First-principles data

SrLaZnTaO6 in F-43m; PBE (remark: doubtful); mean electron effective mass: 7.92 m_e
Sr3Co2O5Br2 in I4/mmm; PBEsol; spin polarisation near the Fermi level: -65.34 %
barium hafnium zirconium oxide Ba3HfZr2O9 in Cmmm; PBE; formation energy: -3.34 eV/atom
intermetallic TaW2 in Fmmm, under uniaxial strain of +1.5% in the [010] direction, other dimensions fixed; PET-OMAD-S (machine-learned potential); energy relative to the unstrained cell: 3.986 meV/atom; uniaxial stress, positive in tension: 5.219 GPa
bcc Fe in Im-3m; r²SCAN+rVV10; volume: 11.6 Å³/atom; vs measured: volume = 11.64 Å³/atom (10 K, diffraction)
HfSSe, two-dimensional crystal; PBE; calculated smallest direct gap: 1.630 eV
intermetallic FePtNi6 in Pmm2, (001) in-plane biaxial strain of -0.5%; EAM (force field); volume: 11.1 Å³/atom
strontium zirconium ruthenium oxide Sr2ZrRuO6 in I4/m, +0.5% [100] uniaxial strain; LDA; density of states within about 0.2 eV of the Fermi level: 0.302 states/eV per atom; spin polarisation near the Fermi level: -75.91 %; largest spin moment on one atom: 1.312 μB
iridium cobalt silicide IrCoSi2 in Pmc2_1; MACE-MPA-0 (machine-learned potential); bulk modulus: 187 GPa
tantalum carbide Ta4C3 in R3m; PBEsol; density of states within about 0.2 eV of the Fermi level: 0.255 states/eV per atom
wurtzite CdSe in P63mc; RPBE; calculated smallest direct gap: 0.587 eV; vs measured: band gap = 1.74 eV (300 K)
indium gold sulfide InAuS3 in Cc, (001) in-plane biaxial strain of +1.5%; PBEsol; lattice constant a: 5.971 Å; lattice constant b: 12.81 Å; lattice constant c: 6.389 Å; density: 5.715 g/cm³; mean distance to the nearest neighbour: 2.398 Å; shortest distance from S to its first shell of neighbours: 2.345 Å
lanthanum bismuth aluminum oxide LaBiAl2O6 in P4_2/mcm, P = 16 GPa; PBEsol; change in volume: -6.746 %
Al4TeSe2S in P3m1, +1.5% shear, axes [1-100] and [11-20]; PBE+D3(BJ); mean distance to the nearest neighbour: 2.467 Å; shortest distance from S to its first shell of neighbours: 2.371 Å; longest distance from S to its first shell of neighbours: 2.385 Å
A15 Nb3Pt, P = 8 GPa; PBE; lowest optical phonon at the zone centre (negative if imaginary): 72.07 cm⁻¹
Sn4S2SeTe in C2/m; r2SCAN; lattice constant a: 14.09 Å; lattice constant b: 4.249 Å; lattice constant c: 7.324 Å; density: 5.725 g/cm³; mean distance to the nearest neighbour: 2.922 Å; β of the conventional cell: 99.59 °
LaBiIn2O6 in R32; PBEsol; calculated smallest direct gap: 2.056 eV
LaErPAs in R3m, +0.5% [0001] uniaxial strain; PBE (remark: doubtful); density of states within about 0.2 eV of the Fermi level: 0.882 states/eV per atom; spin polarisation near the Fermi level: -66.19 %
beta-SnSe in Cmcm, (010) in-plane biaxial strain of -0.8%; rev-vdW-DF2 (remark: without LO-TO splitting); highest zone-center phonon frequency: 157 cm-1
intermetallic NbCoAl2 in P4/mmm, magnetic ordering: ferromagnetic; LDA; net magnetic moment: 0.00 μB/atom
In3GaSbP3 in R3m, (0001) in-plane biaxial strain of -1.5%; PET-OMAD-S (machine-learned potential); energy relative to the unstrained cell: 4.223 meV/atom; mean in-plane stress, positive in tension: -1.747 GPa
indium gallium aluminum arsenide InGa2AlAs4 in P-4m2, -1.2% [100] uniaxial strain; PW91; volume: 24.9 Å³/atom
niobium molybdenum selenide NbMoSe4, two-dimensional crystal; MACE-MPA-0 (machine-learned potential); formation energy: -0.77 eV/atom
CdMgSSe in P3m1, (11-20) in-plane biaxial strain of +0.5%; PBE; hole mass (harmonic mean over directions): 0.429 m_e; energy relative to the unstrained cell: 0.221 meV/atom; mean in-plane stress, positive in tension: 0.363 GPa
B4N3As in P-6m2, same cell size and shape as B4N3P; GFN1-xTB (tight binding) (remark: doubtful: it relaxed to a cell whose proportions differ from the given one's by over 8%; without LO-TO splitting); highest zone-center phonon frequency: 2131 cm-1
KSrCO3F in P-6m2, +0.75% [0001] uniaxial strain; r2SCAN (remark: doubtful); hole mass (harmonic mean over directions): 1.980 m_e
In2Ga3P5 in R3m; MACE-MPA-0 (machine-learned potential); volume: 23.2 Å³/atom
chromium vanadium oxide Cr2V3O9 in Cc; PBE+U; calculated gap between filled and empty bands at the mesh's k-points, which can be wider than the band gap (0 if under 0.1 eV): 1.10 eV
Pb4Mg4S7Se in Cm; LDA; mean electron effective mass: 0.75 m_e
Cu2ZnSnS4 in I-4, +2% biaxial strain in the (001) plane; PBE+D3(BJ); volume: 20.1 Å³/atom; vs measured: unstrained Cu2ZnSnS4 (I-4): volume = 20.02 Å³/atom (293 K, diffraction)
Ti4O7Te in Pmm2; r2SCAN (remark: doubtful: it includes the strain energy of another functional's geometry); formation energy: -2.94 eV/atom
tantalum niobium nitride TaNb3N4 in P-6m2, (0001) in-plane biaxial strain of +1.5%; PET-OMAD-S (machine-learned potential); volume: 10.9 Å³/atom